At the DFT-r2SCAN level, MnB31N32 in P-43m, No. 215 shows a formation enthalpy of -1.22 eV per atom.

At the G0W0 from r2SCAN, with the vacuum from r2SCAN level, sillenite-type Bi12GeO20(110) (remark: about 0.4 eV less on a face of like energy) shows an E_vac − E_CBM (G_0W_0) of 2.72 eV and a G₀W₀ ionization energy (IE) of the lowest-energy facet of 6.54 eV.

At the DFT-HSE06 level, MgGa2Te4 in I-4, No. 82 shows a net magnetic moment μ of 0.00 Bohr magnetons per atom.

At the r2SCAN+U level, KVO2 in C2/m shows a maximum local magnetic moment of 1.53 μB, a J_s of 0.00 T and an energy by which FM order is favored over the best competing order of -15 meV per magnetic atom.

According to r2SCAN+rVV10, Cs10LiBiCu4Nb4Te20 in C2 has a net magnetic moment μ of 0.00 Bohr magnetons per atom.

In experiments on CrB2 (P6/mmm), the band gap is 0 eV (a metal, no gap). At the DFT-r2SCAN level, AlB2-type CrB2 in P6/mmm shows a calculated E_gap of 0.00 eV.

At the DFT-r2SCAN level, Sc6Hf4C8Te in P2/m, No. 10 shows a B_0 of 113 GPa.

In the lab, Sn3O4 (P21/c) shows a band gap of 2.46 eV (powder, nanostructure, UV-vis diffuse reflectance). At the DFT-r2SCAN level, Sn3O4 in P21/c, No. 14 shows a calculated E_gap of 2.31 eV.